DFT results

Crystal, Symmetry, Case, expt., Method, Theoretical smallest direct gap [eV]
HfZrSi2O8, No. 119, -, -, mBJ, 5.912
Hf2TiO6, No. 139, pressurized to 8 GPa, -, GGA-PBE, 1.596
Y3Sc2Ga3N8, No. 8, -, -, HSEsol, 2.466
MgZnO2, Cm, +4.5% uniaxial strain along [001], "MgZnO2 (alloy, P63mc): band gap = 4.5 eV (film)", GGA-PBE, 1.773
MgZn2S2Se, No. 156, "(0001) plane strained biaxially by +3%, remaining dimensions unchanged", -, GW (G0W0 from PBEsol), 2.347
SiGe, No. 51, -, -, DFT-LDA, 0.468
TiSi2O6, No. 21, -1% strain applied along the [100] axis, -, GGA-PBEsol, 4.267
vacancy-ordered double perovskite Cs2SnCl6, Fm-3m, -, "optical gap = 4.53 eV (powder, diffuse reflectance)", optB88-vdW, 1.930
Ga5Al3N8, No. 156, -, -, HSE06@PBE, 3.782
LaGaO3, Pm-3m, -, "LaGaO3 (orthorhombic perovskite, Pnma): band gap = 4.4 eV", HSE06@PBE, 5.326
ScAl3O6, No. 146, -, -, PBEsol0, 7.891
Y2GaAlN4, No. 156, -, -, r2SCAN meta-GGA, 2.044
CdHgZnSe3, No. 156, -, -, HSE06 hybrid DFT, 0.971
Ga3PAs2, No. 156, -, -, rSCAN, 1.248
Mo2Se3Te, No. 156, under biaxial strain of -1% in the (0001) plane, "Mo2Se3Te (alloy, P63/mmc): optical gap = 1.42 eV (1 layer, photoluminescence peak)", DFT-LDA, 1.200
ZrGeSi2O8, No. 44, -, -, WC, 2.635